Calculated properties

compound & symmetry & system & functional & result & lab value \\
\hline
rhombohedral Ta7Pt6 & R-3m, rhombohedral & ε_[11-20] = -1.5%, uniaxial & r2SCAN & c-axis length 27.79 Å; density 18.75 g/cm3; mean nearest-neighbour (NN) spacing 2.669 Å; shortest Pt–X distance (X in the first shell) 2.538 Å; maximum first-shell bond length around platinum 3.182 Å; ⟨ε_⊥⟩ 0.374 % & - \\
monoclinic Rh5Ge & C2/m, monoclinic & - & rSCAN & computed energy band gap 0.00 eV & - \\
L10 CoPt & P4/mmm & +4.5% biaxial strain in the (001) plane & OFR2 & magnetic moment 1.19 μB per atom & unstrained CoPt (P4/mmm): net moment = 1.2 μB/atom \\
tetragonal CrRhPtPd & P4mm, tetragonal & (100) plane strained biaxially by +3% & r2SCAN & magnetic moment 0.00 μB per atom & - \\